| compound | space group | system | experiment | functional | remark | result |
|---|---|---|---|---|---|---|
| delafossite AgInO2 | R-3m | +1.5% biaxial strain in the (0001) plane | unstrained AgInO2 (R-3m): volume 14.63 Å³/atom (diffraction) | vdW-DF-cx | - | cell volume per atom 15.4 Å^3/atom |
| rock-salt PbSe | Fm-3m | at 2 GPa | PbSe (Fm-3m) at ambient pressure: volume 28.67 Å³/atom (298 K, diffraction) | PBE | - | cell volume per atom 28.8 Å^3/atom |
| anatase-type tin dioxide | - | - | SnO2 (P42/mnm): band gap 3.6 eV (0 K) | HSE06 | - | computed energy band gap 3.27 eV |
| hexagonal LaTe (lanthanum monotelluride) | P63/mmc, hexagonal | - | LaTe (NaCl type, Fm-3m): resistivity 50 μΩ cm | r2SCAN | - | phonon contribution to the basal-plane electrical resistivity at 300 K 58.94 micro-ohm cm; phonon-limited resistivity along the c axis at 300 K 25.09 micro-ohm cm; dimensionless electron–phonon coupling λel-ph 0.283; electron mean free path at 300 K 6.729 nm |
| tetragonal InBN2 | P-4m2, tetragonal | biaxially strained by -3% in the (001) plane | - | GW (G0W0@PBE) | - | computed energy band gap 1.37 eV |
| bcc potassium | - | - | band gap 0 eV (bcc, a metal, no gap) | RPBE | - | computed energy band gap 0.00 eV |
| trigonal GaAlN2 | P3m1, trigonal | +2% equibiaxial strain in (11-20), other strain components zero | - | HSE06@PBE | - | computed direct band gap 3.754 eV |
| rhombohedral AlBAs2 | R3m, rhombohedral | - | - | PBEsol | without LO-TO splitting | top zone-centre optical mode 631 cm-1 |
| β-lithium aluminide | Fd-3m, cubic | - | resistivity 10 μΩ cm (NaTl type, approximate value) | PBEsol | doubtful | room-temperature resistivity 34.8 micro-ohm cm |
| Heusler TiNi2Sn | - | - | - | PBEsol | - | elastic stiffness coefficient c44 79.18 GPa; VRH Poisson's ratio 0.389 |
| tetragonal SnGeSi4 | I-4m2, tetragonal | biaxially strained by +1.5% in the (001) plane | - | GW (G0W0@PBE) | - | computed energy band gap 0.66 eV |
| trigonal TaVGe | P3m1, trigonal | - | - | PBEsol | - | lowest optical phonon frequency at Γ (imaginary shown as negative) 121.4 cm-1 |